Simulation summary

r2SCAN+D3(BJ) gives Nb substituting for Ti in 1T-TiS2 (P-3m1) (1 in 9) a length of lattice vector a of 3.398 Å, a cell parameter along the c axis of 5.719 Å, a ⟨d_NN⟩ (dopant site, 6-fold coordination) of 2.450 Å and a volume change per atom of 0.048 %. PBEsol gives ZnV2O4 (I41/amd) a length of lattice vector a of 5.839 Å and a cell parameter along the c axis of 8.380 Å. As measured, it has a = 5.953, c = 8.374 Å (1.8 K, neutron powder diffraction).